Computed values

At the PBEsol level, triclinic Cl3CuF3LiSr [P1] (remark: not the ground state) shows an average DOS within approximately ±0.4 eV of the Fermi level of 0.324 states/eV per atom, a near-E_F spin polarization of -30.38 % and a maximum site-projected spin moment of 0.606 Bohr magnetons.
According to LDA, LuRu [Pm-3m] has a volume per atom of 17.2 A^3/atom. As measured, it has a volume of 18.45 Å³/atom (diffraction).
According to HSE06, hexagonal Pd2Sc3Zn3 [P-62m] has a computed band gap of 0.00 eV.
According to r2SCAN+D3(BJ), CaIrO3-type magnesium metasilicate has a unit-cell parameter a of 2.676 Å, a cell parameter along the b axis of 9.039 Å, a lattice constant c of 6.627 Å, a crystal density of 4.160 g/cm^3, an average nearest-neighbor distance of 1.838 Å and a shortest distance between magnesium and a neighbouring atom of 2.021 Å. Measurements on MgSiO3 (enstatite, orthorhombic, Pbca) find a density of 3.2 g/cm³.
According to SevenNet-l3i5 (machine-learned potential), monoclinic As2Cd2Ge2PSb [C2] has a compression modulus of 49 GPa.
According to PBEsol, Al2Tl2SSe3 [P3m1] has a formation enthalpy of -0.71 eV atom⁻¹.
At the HSE06 level, Ca3ZnAl3Cd2 [P-62m] shows a computed band gap of 0.00 eV.
At the DD-r2SCANH level, trigonal LiSTeY [P3m1] shows a computed band gap of 3.09 eV.
According to r²SCAN, cubic CSiZr3 [Pm-3m] has an average DOS within approximately ±0.2 eV of the Fermi level of 0.769 states/eV per atom, a VRH shear modulus G of 23.32 GPa, an E_VRH of 66.43 GPa, a C11 of 198.0 GPa, a C12 of 121.3 GPa and a C44 of 16.53 GPa.
According to mBJ, MoN2 [P63/mmc] has a computed band gap of 1.23 eV.
At the rVV10 level, monoclinic NiPdTe4 [P2/m] (+2.25% shear deformation between [001] and [010]) (remark: without LO-TO splitting) shows a maximum zone-center phonon frequency (no LO-TO splitting) of 197 cm⁻¹.
According to PBEsol, tetragonal HfNi6Sn [P4/mmm] has a C33 of 280.4 GPa, a C44 of 119.8 GPa, a polycrystalline Poisson's ratio ν (Hill average) of 0.293, a longitudinal sound speed in the polycrystalline material of 5.447 km/s, an isotropic aggregate V_S of 2.949 km/s and a θ_D from elastic constants of 423.0 K.
According to MS-B86bl, orthorhombic Ag2GaGeSr [Imm2] (remark: doubtful: it includes the strain energy of another functional's geometry) has a formation enthalpy of -0.34 eV atom⁻¹.
According to PBEsol, tetragonal Cl4In2Se [I4/mmm] has a computed E_g (direct) of 1.424 eV.
According to r2SCAN+D4, rhombohedral Mg4RbSb3 [R-3m] has a hole effective mass m_h* harmonically averaged over directions of 0.311 m_e.
According to HSE06, tetragonal AgO4VZn [I-4] ((100) in-plane biaxial strain of +1.6%, no out-of-plane cell relaxation) (remark: without LO-TO splitting) has a maximum zone-center phonon frequency (no LO-TO splitting) of 884 cm⁻¹.